Mo8P5 (Pm): theory against experiment

Volume
- expt.: 14.29 Å³/atom (diffraction)
- calculated, PBE: 14.44 Å³/atom
- calculated, r2SCAN: 14.29 Å³/atom

Superconducting temperature
- expt.: 5.8 K
- calculated, r2SCAN, by McMillan's formula: 3.4 K
- calculated, r2SCAN, by Allen and Dynes formula: 3.5 K
- calculated, r2SCAN: 3 K

Band gap
- expt.: 0 eV (a metal, no gap)
- calculated, r2SCAN: 0.00 eV
- calculated, PBE: 0.00 eV